DFT results

We ran DFT (PBEsol) on Pt₃Co₁₃ [P6̄m2, #187] and found that its shear modulus G is 111 GPa and its E is 290 GPa.
We ran r2SCAN+U on CoLiPO₄ [Cc, #9] and found that its maximum on-site magnetic moment is 2.54 μ_B, its saturation magnetization is 0.00 T and its FM stabilisation energy against the most favourable competing order is -1 meV per magnetic atom. Experimentally, CoLiPO4 (olivine, orthorhombic, Pnma) has an ordered moment of 3.54 μB (single crystal, for Co, 2 K, single-crystal neutron diffraction) and a saturation moment per atom of 0.5143 μB (along b, pulsed-field magnetization).